Computed values

With DFT-HSE06, we obtain for the (11-20) surface of SrZnSi (space group P63/mmc) (6.4 Å film) (remark: doubtful) a calculated smallest direct gap of 0.216 eV.

With DFT-HSE06, we obtain for the (11-20) surface of CsAcS$_2$ (cesium actinium sulfide) (space group No. 166) (4.4 Å film) a calculated smallest direct gap of 3.411 eV.

Calculations on an Ag2 Ge1 S3(010) slab (space group No. 9) (6.0 Å film) with HSEsol yield a calculated smallest direct gap of 2.251 eV. Experiment gives bulk Ag2 Ge1 S3 (Cmc21) a smallest direct gap of 2.13 eV (powder, UV-vis diffuse reflectance).

Calculations on Cd2HgSSe2 (space group P3m1) with DFT-r2SCAN yield a calculated smallest direct gap of 0.387 eV.